HgIn2S4 [Fd-3m], on the r2SCAN structure by QSGW → calculated least direct gap 2.03 eV [experimental value: smallest direct gap = 1.75 eV (optical reflection)]
NaClO3 [P213] by hybrid DFT (HSE06) → calculated least direct gap 7.66 eV
AgCd2GaS4 [Pmn21], r2SCAN-optimized structure by r²SCAN with spin-orbit coupling → calculated least direct gap 1.58 eV [experimental value: band gap = 2.15 eV (300 K)]
Li2PbGeS4 [I-42m], r2SCAN-optimized structure by G0W0 from r²SCAN → calculated least direct gap 3.63 eV
NaAsS2 [P21/c] by DFT-PBEsol → calculated least direct gap 1.45 eV [experimental value: band gap = 2.23 eV]
PbVO2(SeO3)F [Pbca] by DFT (r2SCAN) → calculated least direct gap 3.02 eV
TaCl3 [C2/m] by BLYP (remark: it relaxed far from the starting structure) → calculated least direct gap 0.38 eV
defect pyrochlore AgSbO3, r2SCAN-optimized structure by HSE06 with spin-orbit coupling → calculated least direct gap 2.00 eV [experimental value: band gap = 2.3 eV (powder, spectroscopic ellipsometry)]
halite (NaCl), r2SCAN-optimized structure by DD-r²SCANH → calculated least direct gap 8.90 eV [experimental value: band gap = 9.1 eV]
Tl3TaS4 [I-43m], cell and ions relaxed in r2SCAN+rVV10 by an optimally tuned hybrid with spin-orbit coupling → calculated least direct gap 3.19 eV [experimental value: band gap = 2.7 eV (optical absorption edge)]
LiCu3TiS4 [P-43m], r2SCAN-optimized structure by HSE06 with spin-orbit coupling → calculated least direct gap 3.03 eV
AuTeI [P21/c] by HSEsol → calculated least direct gap 1.55 eV [experimental value: optical gap = 0.9 eV (approximate value, spectral reflectance)]
Bi2MnTe4 [R-3m] by PBE+U → calculated least direct gap 0.88 eV [experimental value: band gap = 0.17 eV (single crystal, 30 K, infrared interband onset)]
Ba2B10O17 [P-1], on the r2SCAN structure by DD-RSH-CAM with spin-orbit coupling → calculated least direct gap 10.23 eV
cubic CsSnCl3 [Pm-3m] by optB86b-vdW → calculated least direct gap 0.78 eV [experimental value: band gap = 2.83 eV (cubic perovskite, powder, 300 K, UV-visible diffuse reflectance)]
GdFeO3-type BaZrS3 by hybrid DFT (HSE06) → calculated least direct gap 1.82 eV [experimental value: band gap = 1.85 eV (distorted perovskite, ceramic, optical measurement)]